We ran r2SCAN on TiVCo<sub>2</sub>Si<sub>2</sub> [Pmn2<sub>1</sub>, orthorhombic] and found that its density of states N(E) averaged over approximately E<sub>F</sub> ± 0.4 eV is 0.729 states/eV per atom.
We ran PBEsol on the (11-20) face of InAlAsSb [P3m1, trigonal] (6.5 Å film) and found that its average nearest-neighbour interatomic distance is 2.544 Å, its extent of the slab's atomic coordinates along the surface normal is 4.882 Å and its shortest nearest-neighbor distance is 2.420 Å.
When Al4AsP3O16 [I-4] is calculated with LDA (remark: doubtful: it includes the strain energy of another functional's geometry), the formation energy is -2.7 eV/atom.
We ran HSE06 on monoclinic hafnium oxide and found that its computed energy band gap is 5.6 eV. Experiment gives HfO2 (P21/c) a band gap of 5.9 eV.
When hexagonal-diamond germanium is calculated with PBE, the crystal density is 5.036 g/cc, the average nearest-neighbour interatomic distance is 2.492 Å, the lattice parameter along the a axis is 4.063 Å, the c is 6.701 Å and the average distance from Ge to its 4 nearest neighbors is 2.496 Å. Experiment gives Ge (P63/mmc) a = 3.986, c = 6.577 Å (nanostructure, synchrotron X-ray diffraction). Experiment gives Ge (fcc, Fd-3m) a density of 5.32 g/cm³ (293 K).
When neutral Te on the Se site (Te<sub>Se</sub>) in a sheet of Sb<sub>2</sub>SeTe<sub>2</sub> (35-atom cell) is calculated with r2SCAN (remark: doubtful), the E<sub>vac</sub> − E<sub>CBM</sub> is 4.4 eV.
When Ag2CuSn [P21/m] is calculated with PBE, the shortest nearest-neighbor distance is 2.746 Å.
When CoNi<sub>3</sub>Si<sub>8</sub> [Pmmm, orthorhombic] is calculated with PBE, the density of states N(E) averaged over approximately E<sub>F</sub> ± 0.4 eV is 0.210 states/eV per atom.
When the (11-20) face of NaBiSSe [R3m, rhombohedral] (6.1 Å film) is calculated with PET-OMat-S (machine-learned potential), the surface energy γ is 0.5 J m-2.
When a substitutional Co impurity at the Al site (Co<sub>Al</sub>) in CsAlH<sub>4</sub> (cesium aluminum hydride) [Pnma, orthorhombic] (1 in 4) is calculated with r2SCAN (remark: doubtful: it includes the strain energy of another functional's geometry), the substitutional energy is 0.9 eV.
We ran PBE+D3(BJ) on a sheet of Sn3S2Se4 [Cm] (1 layer) (remark: doubtful) and found that its ionization potential is 6.1 eV.
We ran SevenNet-0 (machine-learned potential) on BeFeNi<sub>2</sub> [P4/mmm, tetragonal] and found that its elastic stiffness constant C<sub>44</sub> is 25.68 GPa, its Voigt-Reuss-Hill Poisson ratio ν<sub>VRH</sub> is 0.410, its polycrystalline longitudinal sound velocity is 5.057 km/s, its speed of sound (shear waves, polycrystal) is 1.970 km/s and its Debye temperature (elastic) is 306.3 K.
We ran r2SCAN on a substitutional Zr impurity at the Hf site (Zr<sub>Hf</sub>) (site 2 of 2) in Hf<sub>4</sub>TiN<sub>5</sub> [I4/mmm, tetragonal] (1 in 20) and found that its density of states N(E) averaged over approximately E<sub>F</sub> ± 0.4 eV is 0.332 states/eV per atom.
We ran PET-OMat-S (machine-learned potential) on Cs<sub>3</sub>La<sub>3</sub>Si<sub>2</sub>I<sub>4</sub> [Cc, monoclinic] and found that its bulk modulus is 15 GPa.
When the (001) face of GeSiO<sub>4</sub> [P2<sub>1</sub>, monoclinic] (14.1 Å film) is calculated with PBEsol, the surface energy γ is 1.6 J m-2.
When a neutral missing S atom (v<sub>S</sub>) in NbS<sub>2</sub> (niobium disulfide) [P6<sub>3</sub>/mmc, hexagonal] (24-atom cell, S-rich) is calculated with PBE+D3(BJ), the formation energy is 2.7 eV.